Simulation summary

Formula & Space group & System & experiment & Functional & Remark & Result \\
\hline
TiNbGe & P-62m & neutral germanium vacancy (6-fold site), 27-atom cell & - & PBEsol & - & near-Fermi-level density of states (DOS, window half-width ≈ 0.4 eV) 0.596 states/eV per atom \\
niobium triselenide & P2_1/m & - & NbSe3 (monoclinic, Pm): density = 6.406 g/cm³ & r²SCAN+D3(BJ) & - & theoretical density 6.454 g/cm³; average nearest-neighbor distance ⟨d_NN⟩ 2.574 Å; a-axis lattice constant 5.235 Å; unit cell dimension b 3.477 Å; unit-cell edge length c 9.409 Å; lattice angle β of the conventional cell 97.69 deg \\
ordered Ga0.7Al0.3 & P-1 & neutral gallium vacancy (site 1 of 4), 30-atom cell & - & r2SCAN & - & avg. 1NN radial relaxation around the defect (+ outward, − inward) -0.087 Å; largest atomic shift in the host crystal 0.151 Å \\
KAlSiO4 & I-4 & - & - & r2SCAN & - & a-axis lattice constant 5.323 Å; unit-cell edge length c 7.596 Å \\
WTiSi3C5 & P3m1 & neutral Si vacancy (site 3 of 3), 40-atom cell & - & PBEsol & - & near-Fermi-level density of states (DOS, window half-width ≈ 0.4 eV) 0.290 states/eV per atom \\
Y6PdCu5 & Cmmm & (010) surface, 14.6 Å film & - & r²SCAN+SOC & - & work function 3.22 eV \\
InGa5P6 & Pmm2 & - & - & r2SCAN & - & calculated widest band gap in the vicinity of the Fermi level 1.750 eV; calculated energy gap between occupied and unoccupied states 1.750 eV \\
YPd2Sb & P6_3/mmc & - & - & SevenNet-0 (machine-learned potential) & without LO-TO splitting & highest phonon wavenumber at q = 0 (without LO–TO splitting) 142 cm^-1 \\
La2AgSi3 & P-6m2 & (11-20) surface, 6.3 Å film & - & LDA & - & near-Fermi-level density of states (DOS, window half-width ≈ 0.2 eV) 0.711 states/eV per atom \\
Fe2Ge & P-62m & - & - & PBEsol & - & bulk modulus B 181 GPa \\
ordered Sn0.25Si0.75 & P3m1 & germanium at the silicon position (site 3 of 9), 1 in 27 & - & HSE06 & - & ΔE_sub -0.06 eV \\
Ca2Ti3O8 & C2/m & - & - & r²SCAN+D3(BJ)-ATM & - & calculated widest band gap in the vicinity of the Fermi level 3.245 eV; calculated energy gap between occupied and unoccupied states 3.245 eV \\
Pd3Te4 & Fd-3m & sulfur at the tellurium position, 3.12% S & - & r2SCAN & - & a-axis lattice constant 11.21 Å; ⟨d_NN⟩ (dopant site, 4-fold coordination) 2.495 Å; per-atom volume change ΔV/V_0 -0.972 % \\
BaAg2TiF8 & P2/m & - & - & r2SCAN & - & a-axis lattice constant 4.524 Å; unit cell dimension b 7.609 Å \\
MgCdZn4O6 & C2/m & - & - & PBEsol & - & electron band mass 0.19 m_e \\
Li2CdGeSe3Te & Cm & - & - & GW (G₀W₀@r²SCAN) & - & calculated band gap E_g 2.40 eV \\
ordered Sn0.5Si0.5O2 & P6_3 & - & - & SCAN & doubtful: it includes the strain energy of another functional's geometry & enthalpy of mixing ΔH_mix from the P6322 end members SiO2 and SnO2 6.358 meV per atom \\
Ca2RuIrSn4 & Amm2 & - & - & LDA & - & near-Fermi-level density of states (DOS, window half-width ≈ 0.4 eV) 0.478 states/eV per atom \\
dicobalt boride & I4/mcm & - & ordered moment = 0.81 μB (single crystal, for Co, magnetometry) & PBEsol & - & near-Fermi-level density of states (DOS, window half-width ≈ 0.4 eV) 1.054 states/eV per atom; spin polarization near E_F -47.82 %; maximum site-projected spin moment 0.970 μB \\
Hf2ZrNi & P4/mmm & (110) slab, 8.9 Å film & - & r2SCAN & - & near-Fermi-level density of states (DOS, window half-width ≈ 0.2 eV) 0.930 states/eV per atom \\
ordered Hf0.5Ti2.5Rh4In & P2/m & - & - & PBEsol & - & near-Fermi-level density of states (DOS, window half-width ≈ 0.4 eV) 0.834 states/eV per atom \\
MgGa2Te4 & I-42m & (101) slab, 16.1 Å film & - & HISS & - & VBM depth below vacuum 6.13 eV \\
Ir2Pt & P-3m1 & (0001) slab, 6.7 Å film & - & r²SCAN+SOC & - & near-Fermi-level density of states (DOS, window half-width ≈ 0.2 eV) 1.524 states/eV per atom \\
ordered MoS0.25Se1.25Te0.5 & P3m1 & neutral molybdenum vacancy (site 3 of 4), 36-atom cell & - & HSEsol & doubtful: the moment doesn't fit the electron count, so bands are partly filled on this k-mesh & calculated energy gap between occupied and unoccupied states 0.000 eV; total magnetic moment per cell 2.883 μB; maximum site-projected spin moment 0.452 μB \\